First-principles data

r²SCAN predicts that Sn₃ZrO₈ (space group Pmn2₁) has a mean atomic volume of 12 Å^3/atom. HSE predicts that ordered HgGe₀.₅Si₀.₅P₂ (space group I4̄) has a mean atomic volume of 22 Å^3/atom. r²SCAN predicts that Ti₅Al₃N₉H₂ (space group R3m) has a mean atomic volume of 11 Å^3/atom. r²SCAN predicts that GaGe₂As (space group R3m) has a mean atomic volume of 23 Å^3/atom. r²SCAN predicts that Cd₁₃Na (space group Fm3̄c) has a mean atomic volume of 23 Å^3/atom. r²SCAN+rVV10 predicts that PdCsH₃ (space group Immm) has a mean atomic volume of 19 Å^3/atom. As measured, BaTeO3 (P21/m) has a volume of 18.76 Å³/atom (diffraction). HSE predicts that barium tellurite (BaTeO₃) (space group R3̄) has a mean atomic volume of 21 Å^3/atom. Experiment gives CoAs2 (P21/c) a volume of 15.42 Å³/atom (diffraction). r²SCAN gives clinosafflorite (cobalt diarsenide) a mean atomic volume of 15 Å^3/atom.